Simulation summary

According to PBEsol, Ba3Sc4O9 [R-3] (-2% biaxial strain in the (0001) plane) has a mean atomic volume of 13.7 Å³/atom.

At the SevenNet-l3i5 (machine-learned potential) level, cubic PtMn3 [Pm-3n, #223] shows a mean atomic volume of 13.9 Å³/atom. In experiments on PtMn3 (Pm-3m), the volume is 14.08 Å³/atom (diffraction).

According to PET-OMAD-S (machine-learned potential), orthorhombic B8P6SbAs [Amm2, #38] (-3.6% uniaxial strain parallel to [001]) has a mean atomic volume of 12.2 Å³/atom.

According to rev-vdW-DF2, Ti2Se5S [Pm] has a mean atomic volume of 20.7 Å³/atom.

At the PBEsol level, rhombohedral Ti3La4O12 [R-3, #148] ((11-20) biaxial strain, ε = -2%) shows a mean atomic volume of 11.8 Å³/atom. In experiments on unstrained Ti3La4O12 (R-3), the volume is 12.33 Å³/atom (diffraction).

At the r2SCAN level, cubic uranium arsenide (UAs) [Pm-3m, #221] shows a mean atomic volume of 22.2 Å³/atom. In the lab, UAs (Fm-3m) shows a volume of 23.96 Å³/atom (diffraction).

According to PBEsol, CaRhSe3 [Cmcm] (+1% biaxial strain in the (001) plane) has a mean atomic volume of 20.4 Å³/atom.

At the HISS level, orthorhombic Al6NiRuTi4 [Imm2, #44] shows a mean atomic volume of 14.7 Å³/atom.

According to PET-MAD-S 1.6 (machine-learned potential), Ag2C2N2SeS [Pm] has a mean atomic volume of 24.3 Å³/atom.

At the MACE-MPA-0+D3(BJ) (machine-learned potential) level, triclinic IBr3 [P-1, #2] (external pressure of 4 GPa) shows a mean atomic volume of 29.3 Å³/atom.

According to r2SCAN, cubic perovskite NbBaO3 [Pm-3m, #221] ((111) biaxial strain, ε = -0.5%) has a mean atomic volume of 13.7 Å³/atom. Experiment gives unstrained NbBaO3 (Pm-3m) a volume of 13.18 Å³/atom (diffraction).

At the PBEsol level, orthorhombic dicalcium aluminate (Ca2Al2O5) [Ima2, #46] (external pressure of 2 GPa) shows a mean atomic volume of 11.1 Å³/atom.

At the r²SCAN+SOC level, TiIr3Ga2 [P4/mmm] (at 5 GPa) shows a mean atomic volume of 13.9 Å³/atom.

According to MACE-MPA-0 (machine-learned potential), CaPd4O8 [R-3m] has a mean atomic volume of 14.3 Å³/atom.

At the PET-OMat-S (machine-learned potential) level, rhombohedral TiKTe2 [R3m, #160] shows a mean atomic volume of 30.5 Å³/atom.

At the PBEsol level, orthorhombic AlGa2P3 [C222, #21] shows a mean atomic volume of 20.2 Å³/atom.